Computed values

formula, space group, theory, average volume per atom [A^3/atom], measured
cubic platinum monosilicide (PtSi), P213, GGA-PBE, 15.3, PtSi (Pnma): volume 14.95 Å³/atom (diffraction)
hexagonal Mo3ReS8, P-6m2, rev-vdW-DF2, 18.0, -